[SevenNet-0 (machine-learned potential)] Zr3Sn in Fm-3m, +1.5% uniaxial strain along [111]: lowest ω_opt(Γ) (< 0 if imaginary) = 103.0 cm^-1
[r2SCAN] Sn3SeTe2 in C2/m, on the lattice of Ge3SeTe2: mean nearest-neighbour distance = 2.878 Å, average Sn-site bond length (6 nearest neighbors) = 2.930 Å
[PBEsol] Au2BiScO4 in P-3m1, +0.75% biaxial strain in the (0001) plane: mean atomic volume = 15.7 Å³/atom
[LDA (VWN)] 1T-VTe2 in P-3m1: magnetic moment = 0.00 μB per atom
[PBEsol] SnSiO4 in P2, +2.4% biaxial strain in the (010) plane: electron band mass = 0.47 m_e
[PBEsol] LuV in R-3m (remark: not the ground state): mean atomic volume = 19.8 Å³/atom
[r2SCAN] alpha-Sn, at 3 GPa: D(E) averaged from about 0.2 eV below to about 0.2 eV above EF = 0.021 states/eV per atom
[PBE] SnSi3 in Fmm2: mean atomic volume = 25.2 Å³/atom
[HSE06] CoF2 in P42/mnm: theoretical band-gap energy = 4.95 eV
[PW91] Na2FeO3 in Cmc21: hole effective mass (harmonic mean over directions) = 1.886 m_e, largest atomic spin magnetic moment = 2.653 μ_B
[GW (G0W0@PBE)] WMoS2Se2 in Pm: theoretical band-gap energy = 1.31 eV [observed: WMoS2Se2 (alloy, P63/mmc): optical gap 1.74 eV (nanostructure, UV-Vis absorbance)]
[SevenNet-0 (machine-learned potential)] InGaAl2O6 in R3: mean atomic volume = 10.1 Å³/atom
[GFN1-xTB (tight binding)] Ge5C3 in P-43m: B0 = 121 GPa
[vdW-DF2] Li2ScTa in Pmm2, +1.5% uniaxial strain along [100]: Fermi velocity averaged over the Fermi surface = 2.841 10⁵ m/s, strain energy per atom = 1.206 meV atom⁻¹, uniaxial stress (+ tensile, − compressive) = 1.176 GPa
[PBE0@PBE] WSeTe, sheet: theoretical band-gap energy = 2.63 eV
[RPBE] WN in C2/m: D(E) averaged from about 0.2 eV below to about 0.2 eV above EF = 0.198 states/eV per atom, Fermi velocity averaged over the Fermi surface = 5.889 10⁵ m/s
[optB88-vdW] Sn2Si6C7Ge in P3m1 (remark: doubtful): D(E) averaged from about 0.4 eV below to about 0.4 eV above EF = 0.109 states/eV per atom
[PBE] CaMn2Te3 in P-3m1 (remark: not the ground state): magnetic moment = 1.62 μB per atom
[PBE] V4Co3Ni5Sn4 in P-43m: formation energy from the elements = -0.08 eV/atom
[LDA] In2GaAs3 in I-4m2 (remark: doubtful: it includes the strain energy of another functional's geometry): formation energy from the elements = -0.22 eV/atom
[revTPSS] YScGa2O6 in P-3m1, -1.5% biaxial strain in the (10-10) plane: theoretical band-gap energy = 2.88 eV
[PBE] smithsonite (ZnCO3) in R-3c, -3% biaxial strain in the (10-10) plane, other dimensions held: strain energy per atom = 16.74 meV atom⁻¹
[MACE-MPA-0+D3(BJ) (machine-learned potential)] ScAlO3 in Cm: mean atomic volume = 10.5 Å³/atom [observed: ScAlO3 (Pnma): volume 9.30 Å³/atom (diffraction)]
[PET-OMat-S (machine-learned potential)] Ta4MoC5 in R-3m: formation energy from the elements = -0.48 eV/atom
[PBE0@PBE] Ge2CO2, sheet, -3% biaxial strain in its plane: theoretical direct band gap = 3.971 eV
[GFN1-xTB (tight binding)] Ti4C3N in Pm-3m, +3% uniaxial strain along [001] (remark: without LO-TO splitting): top zone-centre optical mode = 553 cm^-1
[PET-MAD-S 1.6 (machine-learned potential)] In5GaSb3As3 in Cm: B0 = 49 GPa
[PBE] Sc4InN5 in C2/m: electron band mass = 0.42 m_e
[CHGNet 0.3.0 (machine-learned potential)] Y3AlO6 in R3, -1.6% biaxial strain in the (0001) plane: mean atomic volume = 12.7 Å³/atom
[PBEsol] Ta3Mo3N4 in P4mm: mean atomic volume = 11.4 Å³/atom
[PBEsol] Ba2ZrHfO6 in P4/mmm: electron band mass = 0.48 m_e
[LDA] PbSe, sheet, -1% biaxial strain in its plane: lowest ω_opt(Γ) (< 0 if imaginary) = 39.27 cm^-1